DFT results

| Crystal | Space group | System | Method | Average volume per atom [Å³/atom] | lab value |
|---|---|---|---|---|---|
| Hf3N4 | I-43d | - | r²SCAN | 15.3 | - |
| W2Mo3 | R-3m | 5 GPa | GGA-PBEsol | 15.6 | - |
| CSi3 | P3m1 | uniaxially strained by +1.2% along [0001] | GFN1-xTB (tight binding) | 16.4 | - |
| Tl2Al2SSe3 | P3m1 | -1.6% uniaxial strain along [1-100] | PBE+D3(BJ) | 26.0 | - |
| MgNi4S6 | R-3 | - | GGA-PBEsol | 14.2 | - |
| zinc-blende InP | F-43m | - | GFN1-xTB (tight binding) | 26.7 | volume = 25.03 Å³/atom (diffraction) |
| HfSnO4 | Cmmm | (001) in-plane biaxial strain of -1.5% | GGA-PBEsol | 12.1 | - |
| CaBe2Ge2-type SrPt2As2 | - | (001) in-plane biaxial strain of +3% | GGA-PBEsol | 20.0 | - |
| Fe5Co2 | Fmmm | (001) in-plane biaxial strain of +2.4% | GGA-PBEsol | 11.3 | - |
| B2 WMo | Pm-3m | uniaxially strained by -4.5% along [111] | GGA-PBE | 15.7 | - |
| B2S3 | R-3c | - | DFT-LDA | 16.7 | B2S3 (P21/c): volume = 20.04 Å³/atom (diffraction) |
| WMo3O12 | Pm | uniaxially strained by -1.2% along [100] | rev-vdW-DF2 | 12.7 | - |
| c-BAs | - | - | GGA-PBEsol | 13.5 | volume = 13.63 Å³/atom (diffraction) |
| BaYbPCl | R3m | - | MACE-MPA-0+D3(BJ) (machine-learned potential) | 29.4 | - |
| CoFe | Cmmm | +1% uniaxial strain along [001] | GGA-PBEsol | 10.9 | unstrained CoFe (Pm-3m): volume = 11.66 Å³/atom (diffraction) |
| Ge2CO2 | I-4m2 | (001) in-plane biaxial strain of -1% | PBE+D3 | 12.3 | - |